Crystal; Space group; System; Method; Remark; Theoretical band-gap energy [eV]; experimental value
Co2Ag3; R-3m; -; HISS; doubtful: it relaxed to a cell whose proportions differ from the given one's by over 8%; 0.00; -
MgB2GeN4; I-42m; under 16 GPa; M06-2X; -; 7.44; -
hexagonal La2O3; -; (10-10) plane strained biaxially by +1.6%; DFT-PBEsol; -; 3.75; unstrained La2O3 (P-3m1): band gap = 5.5 eV
InGaSSe2; Cc; -; DFT-HSE06; -; 2.09; -
W4GaGe; P4/mmm; -; HISS+SOC; -; 0.00; -
BaYLi2; P4/mmm; -; DFT-HSE06; -; 0.00; -
HfSe2; P63mc; -; r²SCAN+rVV10+SOC; -; 0.68; HfSe2 (P-3m1): band gap = 1.0 eV (295 K, scanning tunnelling spectroscopy)
hexagonal diamond Si; P63/mmc; (10-10) plane strained biaxially by +3%; GW (G₀W₀@r²SCAN); -; 0.72; unstrained Si (4-layer polytype, P63/mmc): band gap = 1.2 eV (optical transmission)
Co2Cu2Al; I4/mmm; -; MS0; -; 0.00; -
Sc3Zr; I4/mmm; -; DFT-HSE06; -; 0.00; -
CoPt5Cu6; P-62m; -; PBEsol+DMFT; -; 0.00; -
Na3TeO3F3; R3; under 12 GPa; optB88-vdW; -; 3.24; -
RhCu; Pm-3m; -; DFT-r2SCAN; -; 0.00; -
NaS; P-1; -; B1WC; -; 2.76; -
La2Al2Se3S; Pm; -; DFT-PBEsol; -; 0.62; -
RbLi2F3; I4/mmm; -; evGW@r²SCAN; -; 12.72; -